Computed values

With LDA, we obtain for monoclinic Ga₂InSbTe₆ (space group #8) an atomic volume of 30 Å^3/atom.
Calculations on hexagonal GaO₂STi₄ (space group #187) with PBEsol yield an atomic volume of 12 Å^3/atom.
With MACE-MPA-0+D3(BJ) (machine-learned potential), we obtain for CuNCO (space group Cmcm) an atomic volume of 12 Å^3/atom.
With PET-OMat-S (machine-learned potential), we obtain for orthorhombic MgScZnGa intermetallic (space group #47) an atomic volume of 18 Å^3/atom.
With optB88-vdW, we obtain for orthorhombic mercury(I) iodide (space group #67) an atomic volume of 40 Å^3/atom. Measurements on HgI (I4/mmm) find a volume of 35.39 Å³/atom (diffraction).
Calculations on ZnInGe3 (space group Cm) with OFR2 yield an atomic volume of 20 Å^3/atom.
With HSE06, we obtain for NbWRu6Si4 (space group I4/mmm) (at 6 GPa) an atomic volume of 13 Å^3/atom.
Calculations on Hg2IrCu3 (space group R-3m) with LDA yield an atomic volume of 15 Å^3/atom.
With r²SCAN+D3(BJ), we obtain for InSiTe3 (space group P-31m) (+2.4% biaxial strain in the (0001) plane) an atomic volume of 32 Å^3/atom.
With SCAN+rVV10, we obtain for K2BaSrI6 (space group R3) an atomic volume of 49 Å^3/atom.
With r2SCAN, we obtain for MnFe2Ge (space group Fm-3m) (remark: doubtful) an atomic volume of 12 Å^3/atom.
With LC-ωPBE, we obtain for rhombohedral CsLaSeTe (space group #160) an atomic volume of 39 Å^3/atom.
Calculations on Fr2MoCuI6 (space group Fm-3m) with r²SCAN+rVV10 (remark: not the ground state) yield an atomic volume of 37 Å^3/atom.
With PET-OMAD-S (machine-learned potential), we obtain for tetragonal yttrium zinc germanide (YZn₂Ge) (space group #123) (under biaxial strain of +1.6% in the (001) plane) an atomic volume of 19 Å^3/atom.
With TM, we obtain for tetragonal NNbO₂Pb (space group #108) an atomic volume of 14 Å^3/atom.
With PET-OMat-S (machine-learned potential), we obtain for monoclinic lithium cadmium thorium telluride (Li₂CdThTe₄) (space group #10) an atomic volume of 29 Å^3/atom.
Calculations on rhombohedral ordered Ga₀.₇₅Al₀.₂₅N (space group #160) with GFN1-xTB (tight binding) yield an atomic volume of 13 Å^3/atom.
With PET-OMat-S (machine-learned potential), we obtain for monoclinic hafnium zirconium titanium nitride (Hf₂ZrTi₃N₆) (space group #12) (at p = 3 GPa) an atomic volume of 11 Å^3/atom.
With r2SCAN, we obtain for rhombohedral cesium yttrium telluride (CsYTe₂) (space group #160) an atomic volume of 40 Å^3/atom.
Calculations on InTaO4 (space group Cmmm) with r2SCAN yield an atomic volume of 12 Å^3/atom. Experimentally, InTaO4 (P2/c) has a volume of 11.98 Å³/atom (diffraction).
Calculations on trigonal Cd₃MgSeTe₃ (space group #156) with LAK yield an atomic volume of 35 Å^3/atom.
With PBEsol, we obtain for rhombohedral magnesium tin bromide (MgSnBr₆) (space group #148) an atomic volume of 28 Å^3/atom.
With vdW-DF2, we obtain for monoclinic indium gallium aluminum phosphide (InGa₂AlP₄) (space group #6) an atomic volume of 24 Å^3/atom.
Calculations on MgSe (space group P42/mnm) with optB88-vdW yield an atomic volume of 28 Å^3/atom.
Calculations on monoclinic Cu₄MgMnS₈Si₂ (space group #6) with HSE06 yield an atomic volume of 19 Å^3/atom.
With r²SCAN+D4, we obtain for trigonal Cs₆OS₂ (space group #164) an atomic volume of 36 Å^3/atom.
Calculations on orthorhombic Al₃NbTa₂Ti₃W₃ (space group #35) with PET-OMAD-S (machine-learned potential) yield an atomic volume of 16 Å^3/atom.
With HSE06, we obtain for Na2CuNbS4 (space group I-42m) an atomic volume of 24 Å^3/atom.
Calculations on rhombohedral strontium tantalum vanadium oxide (Sr₃TaVO₈) (space group #160) with HISS yield an atomic volume of 15 Å^3/atom.
Calculations on B2 AgY with r²SCAN+D3(BJ) yield an atomic volume of 23 Å^3/atom. In the lab, it shows a volume of 23.52 Å³/atom (diffraction).
With r2SCAN, we obtain for SnSe2 (space group Pbcn) an atomic volume of 27 Å^3/atom. As measured, SnSe2 (P-3m1) has a volume of 25.73 Å³/atom (diffraction).
Calculations on monoclinic CaPb₄S₂Se₃ (space group #8) with r2SCAN yield an atomic volume of 28 Å^3/atom.